DFT results

Within GGA-PBE, Fe3CoNi2 (P4/mmm) (-1% biaxial strain in the (001) plane) is found to have a net magnetic moment μ of 1.8 μB per atom.
Within GGA-PBEsol, Heusler FeCo2In (pressurized to 9 GPa) is found to have a net magnetic moment μ of 1.3 μB per atom.
Within PBE0, MgZnFe2F10 (magnesium zinc iron fluoride) (C2, no. 5) (remark: not the ground state) is found to have a net magnetic moment μ of 0.7 μB per atom.
intermetallic Fe2PtPd (Cmmm, no. 65) (pressurized to 8 GPa) was studied in GGA-PBEsol, where its net magnetic moment μ equals 1.6 μB per atom.
Mn3AgN (manganese silver nitride) (P-4m2, no. 115) was studied in vdW-DF-cx, where its net magnetic moment μ equals 0.0 μB per atom.
intermetallic FeNi2 (Cmmm, no. 65) was studied in GGA-PBEsol, where its net magnetic moment μ equals 1.3 μB per atom. Measurements on FeNi2 (alloy, Fm-3m) find a saturation moment per atom of 1.444 μB (2 K, SQUID).
Within GGA-PBE, tetragonal rutile VO2 is found to have a net magnetic moment μ of 0.3 μB per atom.
Within PBE+U, Rb4Mg3NiF12 (rubidium magnesium nickel fluoride) (Cmmm, no. 65) is found to have a net magnetic moment μ of 0.1 μB per atom.
Within GGA-PBE, Mn3FeSi4 (manganese iron silicide) (R3, no. 146) is found to have a net magnetic moment μ of 0.4 μB per atom.
Within GGA-PBEsol, MnNiF4 (Cmmm) (+1% biaxial strain in the (001) plane) is found to have a net magnetic moment μ of 0.5 μB per atom.
FeCoNi (I4mm) was studied in DFT-LDA, where its net magnetic moment μ equals 1.6 μB per atom. Measurements on Fe0.3333Co0.3333Ni0.3333 (alloy, Fm-3m) find a saturation moment per atom of 1.7 μB (5 K, SQUID magnetometry).
Pt4VSi3 (Pm) was studied in GGA-PBE, where its net magnetic moment μ equals 0.2 μB per atom.
Within r²SCAN, Pt2MnO4 (Fd-3m) is found to have a net magnetic moment μ of 0.4 μB per atom.
Within GGA-PBE, antiperovskite MgCCo3 (Pm-3m, no. 221) is found to have a net magnetic moment μ of 0.2 μB per atom.
Within GGA-PBEsol, AgFeF4 (silver iron fluoride) (Cmmm, no. 65) (uniaxial strain ∥ [100]: -0.5%) is found to have a net magnetic moment μ of 0.0 μB per atom.
Within GGA-PBEsol, L12 Pt3Ni (Pm-3m, no. 221) (remark: doubtful) is found to have a net magnetic moment μ of 0.3 μB per atom.
Within DFT-LDA, Fe2C (iron carbide) (Pnnm, no. 58) (biaxial ε∥ = -1.5%, (100) plane) is found to have a net magnetic moment μ of 1.0 μB per atom. Experiment gives unstrained Fe2C (ε) a saturation moment per atom of 1.15 μB.
Within SCAN, L12 PtFe3 (Pm-3m) is found to have a net magnetic moment μ of 2.3 μB per atom. Measurements on it find a saturation moment per atom of 2.15 μB.
Within WC, Hf3Co3GeSi2 (P-6, no. 174) is found to have a net magnetic moment μ of 0.0 μB per atom.
Within PBE+D3(BJ), VWSSe3 (P3m1, no. 156) is found to have a net magnetic moment μ of 0.1 μB per atom.
Co2FeMg (P4/mmm) was studied in GGA-PBEsol, where its net magnetic moment μ equals 1.2 μB per atom.
BaVS3 (barium vanadium sulfide) (P63/mmc, no. 194) (applied [0001]–[1-100] shear of +1.5%) was studied in optB88-vdW, where its net magnetic moment μ equals 0.1 μB per atom.
Within GGA-PBE, NaFe2As2 (sodium iron arsenide) (I4/mmm, no. 139) (remark: doubtful) is found to have a net magnetic moment μ of 0.5 μB per atom.
intermetallic CoPt2NiAl4 (I4mm, no. 107) (biaxial ε∥ = +2%, (001) plane) was studied in GGA-PBEsol, where its net magnetic moment μ equals 0.1 μB per atom.
Fe3Co3Mg2C2 (iron cobalt magnesium carbide) (P4mm, no. 99) was studied in r²SCAN, where its net magnetic moment μ equals 0.9 μB per atom.
Within rev-vdW-DF2, VMoO5 (vanadium molybdenum oxide) (P4/n, no. 85) is found to have a net magnetic moment μ of 0.1 μB per atom.
Within GGA-PBE, Mo4FeCoB4 (molybdenum iron cobalt boride) (P4/m, no. 83) (biaxial ε∥ = +2%, (110) plane) is found to have a net magnetic moment μ of 0.2 μB per atom.
LiFeS2 (lithium iron sulfide) (P-3m1, no. 164) (applied [0001]–[1-100] shear of +5.4%) was studied in GGA-PBEsol, where its net magnetic moment μ equals 0.2 μB per atom.
Within RPBE, Na2LiNi3O6 (sodium lithium nickel oxide) (P-1, no. 2) (biaxial ε∥ = -4.5%, (010) plane) is found to have a net magnetic moment μ of 0.2 μB per atom.
Within LAK, Ti3CrMo2N6 (titanium chromium molybdenum nitride) (P-6, no. 174) (biaxial ε∥ = +1.5%, (0001) plane) is found to have a net magnetic moment μ of 0.1 μB per atom.
Within PBE+U, Gd2IrRh4B4 (Fmmm) is found to have a net magnetic moment μ of 1.3 μB per atom.
Within GGA-PBEsol, Hf2TiVN4 (hafnium titanium vanadium nitride) (Cmmm, no. 65) is found to have a net magnetic moment μ of 0.1 μB per atom.